Computed values

When orthorhombic Pb3SnS4 (No. 65) is calculated with SevenNet-0 (machine-learned potential), the mean atomic volume is 26.6 Å³/atom.

We ran MACE-MPA-0 (machine-learned potential) on the (110) surface of GeSiO4 (C2221) (10.2 Å film) and found that its E_surf is 1.06 J/m2.

When tetragonal MgCd2ZnSe4 (No. 82) is calculated with PBEsol+U, the conduction-band effective mass is 0.11 mₑ.

When Ba2SnTiO6 (P4/mmm) is calculated with GGA-PBEsol, the cell length a is 5.732 Å, the unit cell dimension c is 4.073 Å, the calculated density is 6.667 g/cc, the mean NN distance is 2.169 Å and the avg. distance from Ba to its 12 NNs is 2.871 Å.

When hexagonal ZrSiC2 (11-20) (No. 186) (6.6 Å thin film) is calculated with optB88-vdW, the ionisation energy is 3.43 eV.

When hexagonal NbReSi (10-10) (No. 189) (11.8 Å thin film) is calculated with GGA-PBEsol, the WF is 4.56 eV.

When ferroelectric LiTaO3 (11-20) (No. 161) (10.3 Å thin film) is calculated with GGA-PBEsol, the conduction band minimum below the vacuum level is 3.40 eV.

As measured, CsCl (Pm-3m) has an ionisation energy of 7.71 eV (photoelectric threshold). When alpha-CsCl (110) (No. 221) (11.2 Å thin film) is calculated with r²SCAN, the ionisation energy is 5.67 eV.

We ran LDA on Ca3Sr (Pm-3m) (remark: doubtful) and found that its average Fermi velocity is 2.644 10⁵ m/s.

We ran SevenNet-0 (machine-learned potential) on Hg substituting for In (site 2 of 2) in Sc2In2AlGaN6 (Pmm2) (1 in 4) and found that its ΔE_sub is 2.06 eV.

When trigonal MoW2O9 (No. 164) is calculated with GGA-PBEsol (remark: doubtful: the gap is so narrow that the bands may be inverted), the conduction-band effective mass is 0.22 mₑ.

We ran GGA-PBE on a neutral Ta vacancy in M'-type YTaO4 (supercell of 24 atoms) and found that its total spin moment per cell is 5 μ_B.

When monoclinic TaNbW2 (001) (No. 15) (4.6 Å thin film) is calculated with GGA-PBE, the E_surf is 2.75 J/m2.

Experimentally, AlAs (F-43m) has a bulk modulus of 74 GPa (X-ray diffraction in a diamond anvil cell). When zinc-blende AlAs (No. 216) is calculated with MACE-MPA-0 (machine-learned potential), the bulk modulus is 86 GPa.

In experiments on Bi2TeSe2 (alloy, R-3m), the band gap is 0.25 eV (ARPES at 10-80 K). When monoclinic Bi2TeSe2 (No. 12) is calculated with PBE+D3(BJ) (remark: doubtful: the gap is so narrow that the bands may be crossed or inverted), the computed minimum direct energy gap is 0.078 eV.

When a substitutional Cd impurity at the Sb site (next to 6 Te) in rhombohedral GeSb2STe3 (No. 160) (1/8 substitution) is calculated with rev-vdW-DF2, the ΔE_sub is -0.26 eV.

When a neutral Li vacancy (site 1 of 4) in triclinic Li4SiO4 (No. 2) (supercell of 54 atoms) is calculated with GGA-PBEsol, the total spin moment per cell is 1 μ_B and the largest on-site spin moment is 0.160 μ_B.

When a freestanding sheet of Bi3SbO2S4 is calculated with SCAN (remark: doubtful: it includes the strain energy of another functional's geometry), the mixing enthalpy ΔH_mix with respect to Sb2OS2 and Bi2OS2 in the same 2D structure is -25.48 meV/atom.

We ran r²SCAN on monoclinic MgAl5 (No. 12) and found that its N(E) within ~0.2 eV of EF is 0.343 states/eV per atom.

We ran GGA-PBE on a freestanding sheet of MgSnBr6 and found that its cell length a is 6.809 Å, its mean NN distance is 2.664 Å, its thickness t measured between outermost atomic centres is 3.081 Å and its avg. distance from Br to its 2 NNs is 2.679 Å.

When Mg2SiO4 (Fd-3m) is measured, the volume is 9.36 Å³/atom (diffraction). When cubic Mg2SiO4 (No. 227) is calculated with GGA-PBEsol, the mean atomic volume is 9.5 Å³/atom.

When monoclinic Pb3Se2Te (No. 12) is calculated with HSE, the computed width of the largest electronic gap close to EF is 0.886 eV and the computed electronic gap between occupied and empty levels is 0.886 eV.

We ran WC on a (11-20) film of BaSi2 (about 10 Å thick, with La for the outermost Ba) and found that its WF is 3.87 eV.

When the (11-20) surface of HfSiC2 (P3m1) (8.4 Å film) is calculated with HSE06@PBE, the ionisation energy is 4.18 eV.